Q: What does MACE-MPA-0 (machine-learned potential) give for bismuth (Bi) (space group P4/nmm)?
A: The volume per atom is 35 Å³/atom.
Experiment gives Bi (R-3m) a volume of 35.38 Å³/atom (diffraction).

Q: What does DFT-PBEsol give for lithium thiogallate (LiGaS2) (space group P21) (uniaxial [100] strain of +3.6%, laterally clamped)?
A: The nearest-neighbor distance averaged over all atoms is 2.298 Å, the shortest Ga–X distance (X in the first shell) is 2.212 Å and the longest Ga–neighbour distance in the first coordination sphere is 2.412 Å.

Task: estimate the DFT-PBEsol result for ordered GeS0.5Se0.5 (space group R-3m).
Answer: formation energy -0.3 eV per atom

Q: What does DFT-r2SCAN give for BaMnSb2 (space group I4/mmm) ((001)-plane biaxial strain: +1%)?
A: The magnetic moment per atom is 0.0 μ_B/atom.